Calculated properties

AuInPd2 (space group No. 164) was studied in r²SCAN, where its average volume per atom equals 17.3 Å^3/atom. In the lab, Mg3As2 (cubic, Ia-3) shows a band gap of 2.6 eV. Within GW (G₀W₀@PBE), β-Mg3As2 (space group P-3m1) is found to have a calculated min. direct gap of 1.647 eV. Within r²SCAN, AgAl2Cu (space group No. 156) (remark: doubtful) is found to have a density of states within about 0.2 eV of the Fermi energy of 0.251 states/eV per atom. Measurements on unstrained Pt (Fm-3m) find a volume of 15.08 Å³/atom (diffraction). fcc platinum (+2.4% equibiaxial strain in (001)) was studied in MACE-MPA-0 (machine-learned potential), where its average volume per atom equals 15.9 Å^3/atom. dolomite C2CaMgO6 (space group No. 148) was studied in HSE06@PBE, where its calculated energy gap equals 7.22 eV. Within PET-OMat-S (machine-learned potential), AgZr2 (space group No. 139) (+0.75% equibiaxial strain in (001)) (remark: without LO-TO splitting) is found to have a top zone-centre optical mode of 195 cm⁻¹. Within PET-OMAD-S (machine-learned potential), ordered SrSe0.25S0.75 (space group No. 221) is found to have a G_H of 30.76 GPa, a Young's modulus (Voigt–Reuss–Hill average) of 76.13 GPa, a highest Gamma-point phonon wavenumber of the calculated cell of 196.6 cm⁻¹, a ΔH_mix relative to SrS (Fm-3m) and SrSe (Fm-3m) of 10.34 meV atom⁻¹, a Poisson's ratio from the Hill-averaged bulk and shear moduli of 0.237 and a longitudinal wave velocity of the polycrystalline aggregate of 4.738 km s⁻¹. Within PET-MAD-S 1.6 (machine-learned potential), AlInN3Sc (space group No. 156) is found to have an elastic stiffness c44 of 123.5 GPa, a Poisson's ratio from the Hill-averaged bulk and shear moduli of 0.244, a longitudinal wave velocity of the polycrystalline aggregate of 8.185 km s⁻¹, a transverse wave speed c_T in a polycrystalline solid of 4.765 km s⁻¹ and a Debye temperature from elastic constants of 714.3 K. Mg3PbS4 (space group No. 221) was studied in GGA-PBEsol, where its formation energy equals -1.11 eV/atom. Li8O3S (space group No. 221) was studied in rSCAN (remark: doubtful: it includes the strain energy of another functional's geometry), where its ΔH_mix relative to Li2O (Fm-3m) and Li2S (Fm-3m) equals 117.5 meV atom⁻¹. As measured, unstrained Co3Ta (Pm-3m) has a volume of 12.36 Å³/atom (diffraction). L12 Co3Ta (under uniaxial strain of +2% in the [001] direction) was studied in EAM (force field), where its average volume per atom equals 12.4 Å^3/atom. As measured, W (Im-3m) has a volume of 15.85 Å³/atom (diffraction). bcc wolfram was studied in EAM (force field), where its average volume per atom equals 15.8 Å^3/atom. Within GGA-PBEsol, Co2Si2Zr (space group No. 139) (under 20 GPa pressure) is found to have a calculated energy gap of 0.00 eV. AlAs2In2P (space group No. 119) was studied in GGA-PBEsol (remark: without LO-TO splitting), where its top zone-centre optical mode equals 354 cm⁻¹. As measured, BN (hexagonal (h-BN), P63/mmc) has a smallest direct gap of 6.4 eV (film, 300 K, photocurrent spectroscopy). Within GGA-PBE, boron nitride (space group No. 225) is found to have a calculated min. direct gap of 5.817 eV. In the lab, Li3N (P6/mmm) shows a volume of 11.36 Å³/atom (diffraction). Within PET-OMat-S (machine-learned potential), β-trilithium nitride (space group No. 194) is found to have an average volume per atom of 8.6 Å^3/atom. C3Nb2Zr (space group No. 164) (cell parameters taken from TaNb2C3) was studied in r²SCAN, where its product of resistivity and electron mean free path along the c direction equals 12.18 10⁻¹⁶ Ω m². As measured, unstrained Rb2S (Fm-3m) has a density of 2.91 g/cm³ (293 K). Within GGA-PBEsol, antifluorite dirubidium sulfide (space group No. 225) (+1.6% equibiaxial strain in (001)) is found to have a calculated density of 2.957 g/cm³, a ⟨d_NN⟩ of 3.333 angstrom, a minimum distance from S to its nearest neighbors of 3.333 angstrom, a distance from sulfur to the furthest atom in its first coordination sphere of 3.333 angstrom and an ε_⊥ (normal to the (001) plane) of -1.108 %. Within HSE, dilithium oxide (space group No. 225) is found to have a calculated min. direct gap of 7.134 eV. ZrCu (space group P4/nmm) was studied in MACE-MPA-0 (machine-learned potential), where its average volume per atom equals 17.6 Å^3/atom. When ScPt3 (Pm-3m) is measured, a = 3.958 Å (ordered Cu3Au type). L12 ScPt3 (space group Pm-3m) was studied in GGA-PBEsol, where its cell parameter a equals 3.953 angstrom, its calculated density equals 16.95 g/cm³, its ⟨d_NN⟩ equals 2.795 angstrom, its minimum distance from Pt to its nearest neighbors equals 2.795 angstrom and its distance from platinum to the furthest atom in its first coordination sphere equals 2.795 angstrom. cubic BAs (space group F-43m) (-2.4% biaxial strain in the (111) plane) was studied in GGA-PBEsol, where its conduction-band effective mass equals 0.31 m₀. Within Stillinger-Weber (force field), wurtzite zinc monosulfide (under uniaxial strain of +1.6% in the [0001] direction) is found to have an E_strained − E_unstrained of 0.954 meV atom⁻¹ and a tension-positive uniaxial stress of 0.979 GPa. Within GFN1-xTB (tight binding), diamond cubic elemental tin ((001) in-plane biaxial strain of +1%, no out-of-plane cell relaxation) is found to have a lowest Γ-point phonon frequency excluding acoustic modes (imaginary reported as negative) of 208.3 cm⁻¹.